Simulation summary

Pt (Fm-3m) by r2SCAN => stiffness matrix element C44 53.25 GPa, unscreened plasma energy averaged over polarisation directions 8.848 eV, ρ_0λ averaged over transport directions 3.604 10⁻¹⁶ Ω m², Poisson's ratio (Voigt–Reuss–Hill average) 0.416, longitudinal sound velocity v_l (polycrystalline) 3.993 km/s, polycrystalline shear wave velocity 1.513 km/s [measured: C44 73.4 GPa (single crystal, 300 K, inelastic X-ray scattering), plasma energy 5.1 eV, Poisson's ratio 0.39 (298 K), longitudinal speed of sound 4.15 km/s, transverse speed of sound 1.72 km/s]
O1 S1 Zn2 (P-4m2, no. 115) by PBE (remark: doubtful: the cell and its end members may not have kept one structure) => mixing energy relative to ZnS and ZnO in the F-43m structure 95.53 meV per atom